DFT results

Ta4CuPtAl4 intermetallic [Amm2, orthorhombic] was studied in HSE06 hybrid DFT (remark: without LO-TO splitting), where its top optical phonon equals 361 cm⁻¹.
LiLa2AuO2Te2 [P-4m2, tetragonal] (biaxial ε_∥ = +1.5%, (001) plane) was studied in r²SCAN+D3(BJ), where its lowest optical phonon at the zone centre (negative if imaginary) equals 31.77 cm⁻¹, its mean electronic relative permittivity equals 7.694 and its long-wavelength refractive index (mean over directions) equals 2.774.
CoNiCuSn2 intermetallic [P3m1, trigonal] (biaxial ε_∥ = +2%, (11-20) plane) was studied in r²SCAN-L, where its volume equals 16.2 Å³ per atom.
Y6AsPSe4 [C2/m, monoclinic] was studied in PET-OMAD-S (machine-learned potential), where its bulk modulus equals 89 GPa.
Within HSE06 hybrid DFT, wurtzite BP [P63mc] (+1% biaxial strain in the (10-10) plane) is found to have a calculated smallest direct gap of 3.585 eV. In experiments on BP (F-43m), the smallest direct gap is 4.25 eV (film, photo- and electroreflectance).
Within PBEsol0, ZnGeS2 [R3m, rhombohedral] is found to have a calculated band gap of 2.38 eV.
Ga5AlPN5 [P3m1, trigonal] was studied in HSE06 hybrid DFT, where its calculated band gap equals 0.00 eV.
ordered Cd0.5Zn0.5GeBi2 [I-4, tetragonal] was studied in r2SCAN meta-GGA, where its density equals 7.243 g/cm³, its mean distance to the nearest neighbour equals 2.762 Å, its lattice constant a equals 6.469 Å, its lattice constant c equals 12.70 Å and its mean distance from the Bi site to its 4 nearest neighbours equals 2.785 Å.
AgAsCO [P21/m, monoclinic] was studied in r²SCAN+D3(BJ), where its mean electron mass equals 0.60 electron masses.
sodium actinium yttrium sulfide (Na2AcYS4) [P2/m, monoclinic] was studied in PET-MAD-S 1.6 (machine-learned potential) (remark: without LO-TO splitting), where its top optical phonon equals 284 cm⁻¹.
Within r2SCAN meta-GGA, Y3PtZn2 intermetallic [P-3m1, trigonal] (at the lattice parameters of Sc3PtZn2) is found to have a density of states within about 0.2 eV of the Fermi level of 0.511 states/eV per atom, a Drude plasma energy (mean over directions) of 4.169 eV, a Drude plasma energy (in the basal plane) of 4.385 eV, a Drude plasma energy (along c) of 3.699 eV, a resistivity times mean free path, ρλ (mean over directions) of 14.45 10⁻¹⁶ Ω m² and a resistivity times mean free path, ρλ (in the basal plane) of 13.47 10⁻¹⁶ Ω m².
Within r²SCAN+rVV10, Zr3STe5 [P3m1, trigonal] is found to have an elastic constant C33 of 35.77 GPa, an elastic constant C44 of 12.70 GPa and a Poisson's ratio (Hill average) of 0.216.
Within rev-vdW-DF2, hexagonal WC [P-6m2] (+1.6% uniaxial strain along [0001]) is found to have a density of states within about 0.2 eV of the Fermi level of 0.131 states/eV per atom, an energy relative to the unstrained cell of 7.337 meV/atom and a uniaxial stress, positive in tension of 14.06 GPa.
Within r2SCAN meta-GGA, SrSiN2 [I-42d] is found to have an energy of formation of -1.33 eV per atom.
Within DFT (PBEsol), NiAu2Zn intermetallic [P4mm, tetragonal] is found to have a bulk modulus of 168 GPa.
V3MoRu2 intermetallic [P4/mmm, tetragonal] was studied in DFT (PBEsol), where its volume equals 13.4 Å³ per atom.
zircon-type LuVO4 [I41/amd] (+2.4% biaxial strain in the (001) plane, other dimensions held) was studied in r2SCAN meta-GGA (remark: without LO-TO splitting), where its top optical phonon equals 886 cm⁻¹. In the lab, unstrained LuVO4 (I41/amd) shows a highest zone-centre phonon of 899 cm⁻¹ (Raman).
Pt2Cu3 [R-3m] (-2.4% biaxial strain in the (0001) plane) was studied in MEAM (force field) (remark: without LO-TO splitting), where its top optical phonon equals 185 cm⁻¹.
Within WC, ordered Au2AgZn0.5Cd0.5 [I4/mmm, tetragonal] is found to have a density of states within about 0.4 eV of the Fermi level of 0.291 states/eV per atom.
Within HISS, tin hafnium oxide (SnHfO4) [Pmmm, orthorhombic] is found to have a calculated band gap of 5.09 eV.
Within HSE06 hybrid DFT, TiNb3B4 [Pmm2] is found to have an elastic Debye temperature of 832.7 K.
YScSn2 [Amm2] was studied in HSE06 hybrid DFT, where its density of states within about 0.2 eV of the Fermi level equals 0.449 states/eV per atom, its mean Fermi velocity equals 5.581 10⁵ m/s, its shear modulus (Hill average) equals 34.39 GPa, its Young's modulus (Hill average) equals 89.10 GPa, its Poisson's ratio (Hill average) equals 0.295 and its longitudinal speed of sound in a polycrystal equals 4.433 km/s.
Within DFT-LDA, SrAgNiZn intermetallic [R3m, rhombohedral] is found to have a density of states within about 0.2 eV of the Fermi level of 0.530 states/eV per atom and a mean Fermi velocity of 4.948 10⁵ m/s.
Within r²SCAN+D3(BJ), magnesium gold fluoride (MgAu2F8) [C2/m, monoclinic] (biaxial ε_∥ = -4.5%, (001) plane) is found to have a longest distance from Au to its first shell of neighbours of 1.932 Å and a strain normal to the (001) plane of 2.795 %.
Cs2CaICl3 [Immm, orthorhombic] was studied in PET-MAD-S 1.6 (machine-learned potential), where its highest zone-centre vibration of the computed cell equals 262.0 cm⁻¹.
Within r2SCAN meta-GGA, PdNiSn4 [R-3m] (on the lattice of CoNiSn4) is found to have a mean distance to the nearest neighbour of 2.633 Å and a mean distance from the Pd site to its 8 nearest neighbours of 2.709 Å.
Within SCAN, NiSiO3 [R-3] (-2.25% uniaxial strain along [0001], other dimensions held) is found to have a largest spin moment on one atom of 1.681 μB.
Ti5Pd intermetallic [P4/mmm, tetragonal] was studied in HSE06 hybrid DFT, where its calculated band gap equals 0.00 eV.
Hf3Zr3AuSn intermetallic [R3, rhombohedral] was studied in PET-OMat-S (machine-learned potential), where its volume equals 21.3 Å³ per atom.
ScN [P-6m2] was studied in DFT-LDA, where its lowest optical phonon at the zone centre (negative if imaginary) equals -173.0 cm⁻¹.
Within HSE06 hybrid DFT, ordered In0.8Ga0.2P0.6As0.4 [Imm2, orthorhombic] (at the lattice parameters of In4GaP3Sb2) is found to have a calculated band gap of 0.39 eV.
EuC2 [I4/mmm] was studied in DFT (PBEsol), where its density of states within about 0.2 eV of the Fermi level equals 2.200 states/eV per atom, its mean Fermi velocity equals 0.702 10⁵ m/s, its spin polarisation near the Fermi level equals 94.32 % and its largest spin moment on one atom equals 6.492 μB.